formula; space group; theory; result; expt.
orthorhombic CsIO2F2; Pca21, No. 29; HSEsol; "calculated direct band gap 5.71 eV; calculated band gap with SOC 5.57 eV; ρ_calc 4.49 g/cm3; energy relative to competing phases -24 meV per atom"; band gap 4.5 eV (powder)
Cs2NaTaS4; Fddd; HSE; calculated direct band gap 3.81 eV; -
tetragonal NbRhO4; I41md, No. 109; GGA-PBE; calculated direct band gap 0.93 eV; -
orthorhombic CrOCl; Pmmn, No. 59; r2SCAN+U; calculated direct band gap 2.05 eV; band gap 3.2 eV
tetragonal Co2AsO4F; I41/amd, No. 141; r²SCAN; calculated direct band gap 1.71 eV; -
rhombohedral RhSi3P3; R3m, No. 160; HSE; calculated direct band gap 1.69 eV; -
tetragonal Al2AgNaS4; I-4, No. 82; HSE; calculated direct band gap 3.83 eV; -
hexagonal Na3BSe3; P63/m, No. 176; HSE; calculated direct band gap 3.43 eV; -
rhombohedral In2Zn2S5; R3m, No. 160; HSE; calculated direct band gap 0.86 eV; band gap 2.5 eV (IIIa, 300 K, direct, E perpendicular to c, reflection)
orthorhombic Ag2O3; Fdd2, No. 43; GGA-PBE; calculated direct band gap 0.61 eV; -
monoclinic Fr2SiS3; C2/m, No. 12; r2SCANh; "calculated direct band gap 3.63 eV; calculated band gap with SOC 3.52 eV; ρ_calc 4.33 g/cm3; energy relative to competing phases 60 meV per atom"; -
monoclinic HgCu2S2; C2, No. 5; r²SCAN; calculated direct band gap 0.76 eV; -
rhombohedral La2CI2; R-3m, No. 166; rev-vdW-DF2; calculated direct band gap 0.31 eV; -
tetragonal Bi5Ca4Li4Na3; I-4, No. 82; HSE; calculated direct band gap 1.54 eV; -
tetragonal TlClO2; P-421m, No. 113; HSE; calculated direct band gap 3.49 eV; -
tetragonal MnMg4S5; I4/mmm, No. 139; r²SCAN; calculated direct band gap 2.38 eV; -
monoclinic VLiO3; C2/c, No. 15; GGA-PBE; calculated direct band gap 3.15 eV; band gap 3.1 eV (powder, 295 K, diffuse reflectance)
Sr2Co2O5; Pnma; r2SCAN+U; calculated direct band gap 1.43 eV; -
tetragonal ScLiK2P2; P-4m2, No. 115; r2SCANh; "calculated direct band gap 2.84 eV; ρ_calc 2.16 g/cm3; energy relative to competing phases -34 meV per atom"; -
monoclinic TiHfN2Cl2; P2/m, No. 10; HSE; calculated direct band gap 2.78 eV; -
cubic TaBa2TlO6; Fm-3m, No. 225; HSE; calculated direct band gap 4.33 eV; -
NH4PCl4; P1; r2SCAN+D4; calculated direct band gap 4.14 eV; -
rhombohedral TaLiO3; R-3c, No. 167; HSE; calculated direct band gap 4.87 eV; TaLiO3 (R3c): smallest direct gap 4.9 eV (298 K)
monoclinic RuO5S; C2/c, No. 15; r²SCAN; calculated direct band gap 0.85 eV; -